DFT results

formula, symmetry, system, functional, remark, result, observed
Fe2CoAu, P4/mmm, -4.5% biaxial strain in the (110) plane, GGA-PBE, -, electronic DOS in a window of about ±0.2 eV centered on the Fermi energy 0.861 states/eV per atom; avg. Fermi velocity vF 2.956 10⁵ m/s; spin polarization near EF -63.52 %; highest spin magnetic moment among all atomic sites 2.634 μB; strain-induced change in total energy 64.15 meV atom⁻¹; direction-averaged in-plane stress σip (positive for tension) -19.09 GPa, -
Cd7S6Se, R3m, (0001)-plane biaxial strain: -0.5%, PW91, -, hole conductivity effective mass (directional harmonic mean) 0.384 m_e; strain-induced change in total energy 0.387 meV atom⁻¹; direction-averaged in-plane stress σip (positive for tension) -0.451 GPa, -
ZrAg5Sn2, Pmm2, -1% biaxial strain in the (100) plane, r²SCAN, -, electronic DOS in a window of about ±0.2 eV centered on the Fermi energy 0.438 states/eV per atom; strain-induced change in total energy 1.831 meV atom⁻¹; direction-averaged in-plane stress σip (positive for tension) -1.437 GPa, -
TiW2, Cmmm, +0.75% biaxial strain in the (001) plane, GGA-PBE, -, electronic DOS in a window of about ±0.2 eV centered on the Fermi energy 1.001 states/eV per atom; strain-induced change in total energy 1.681 meV atom⁻¹; direction-averaged in-plane stress σip (positive for tension) 2.321 GPa, -
MgZnO2, R-3m, -, DFT-LDA, -, a 2.974 Å; c-axis length 14.45 Å; mass per unit volume 5.480 g/cc; mean distance to the closest neighbouring atom 2.088 Å; shortest Zn–neighbor distance in the first coordination shell 2.116 Å; longest Zn bond length in the first coordination shell 2.116 Å, -
InAl2Sb3, P3m1, "+1% uniaxial strain along [0001], other dimensions held", GW (G0W0@PBE), -, calculated minimum direct band gap 1.156 eV, -
AuCu5Sn6, P-3m1, pressurized to 2 GPa, GGA-PBEsol, -, average volume per atom 18.6 Å^3/atom, -
MgCd4Zn3O8, Pm, +2.4% axial strain along [001] at fixed cross-section, SevenNet-0 (machine-learned potential), -, strain-induced change in total energy 3.828 meV atom⁻¹; uniaxial stress σ (positive in tension) 3.488 GPa, -
Ga2TeS, R-3m, -, DFT-LDA, -, average volume per atom 20.7 Å^3/atom, -
lithium hexafluorostannate (Li2SnF6), P-31m, -, SevenNet-0 (machine-learned potential), -, average volume per atom 11.4 Å^3/atom, -
TbRhSi3, I4mm, -1.5% biaxial strain in the (001) plane, GGA-PBE, -, average volume per atom 16.8 Å^3/atom, -
delta-vanadium(V) oxide, -, -, PET-OMat-S (machine-learned potential), -, average volume per atom 10.7 Å^3/atom, V2O5 (Pmmn): volume = 12.91 Å³/atom (diffraction)
silicon carbide (SiC), Pmma, -, r²SCAN, -, electronic DOS in a window of about ±0.2 eV centered on the Fermi energy 0.193 states/eV per atom; avg. Fermi velocity vF 8.357 10⁵ m/s, -
ZrSiN2O, Cc, -, r²SCAN, -, electron effective mass 2.28 m_e, -
NbW2Si6, Fmmm, -2% uniaxial deformation along [001], CHGNet 0.3.0 (machine-learned potential), -, average volume per atom 14.0 Å^3/atom, -
HfTi3O8, C2/m, -0.75% uniaxial deformation along [001], GFN1-xTB (tight binding), doubtful, electron effective mass 1.30 m_e, -
manganese ditelluride (MnTe2), P63/mmc, -, LDA (VWN), -, magnetization M 0.80 μ_B/atom, -
SrPbTi2O6, P4/mmm, -3% uniaxial deformation along [001], GGA-PBE, -, average strain perpendicular to the loading direction 0.850 %, -
InB2N3, P63/mcm, -, DFT-LDA, -, hole conductivity effective mass (directional harmonic mean) 1.038 m_e, -
MoS2, -, sheet, PBE+rVV10L, -, work function 5.72 eV, -
tetragonal rutile vanadium dioxide, -, -, WC, -, magnetization M 0.33 μ_B/atom, -
Ge5Si3, Cm, (001)-plane biaxial strain: +3%, optB88-vdW, -, strain-induced change in total energy 17.41 meV atom⁻¹; direction-averaged in-plane stress σip (positive for tension) 3.880 GPa, -
Li2TaNbO6, R-3, pressurized to 8 GPa, GGA-PBEsol, -, electron effective mass 0.64 m_e, -
Ba2ZrTiO6, P4mm, started as Cm, GGA-PBEsol, -, ε(0) 53.6, -
Cs2AuAlI6, P4/mmm, -, PET-OMAD-S (machine-learned potential), -, ΔEf -0.97 eV per atom, -
Pb2SeTe, P4mm, -1% uniaxial deformation along [001], MACE-MPA-0 (machine-learned potential), -, average volume per atom 33.1 Å^3/atom, -
Pb2Si3C5, Cm, -, GGA-PBE, -, average volume per atom 13.3 Å^3/atom, -
GeTiO3, Amm2, -, GGA-PBE, -, ΔEf -2.20 eV per atom, -
In2GaAl3N6, P31c, -, PET-MAD-S 1.6+D3(BJ) (machine-learned potential), -, Hill shear modulus 94.91 GPa; Young's modulus E in the Hill approximation 243.6 GPa; Γ-point frequency of the computational cell's topmost phonon branch 823.8 cm⁻¹; configurational energy relative to the ordered P31m structure containing 67% unlike pairs 10.17 meV atom⁻¹; Poisson's ratio from the Hill-averaged bulk and shear moduli 0.283; calculated Vickers hardness (empirical relation) 14.33 GPa, -
HfMoN2, P-3m1, (10-10)-plane biaxial strain: +1.6%, r²SCAN, -, strain-induced change in total energy 11.33 meV atom⁻¹; direction-averaged in-plane stress σip (positive for tension) 10.15 GPa, -
Ir2Ni2SiGe, P3m1, -, GGA-PBEsol, -, electronic DOS in a window of about ±0.2 eV centered on the Fermi energy 0.639 states/eV per atom, -
Mo2S3Se, P3m1, (0001)-plane biaxial strain: -1.5%, GW (G0W0@LDA), doubtful, calculated minimum direct band gap 2.004 eV, -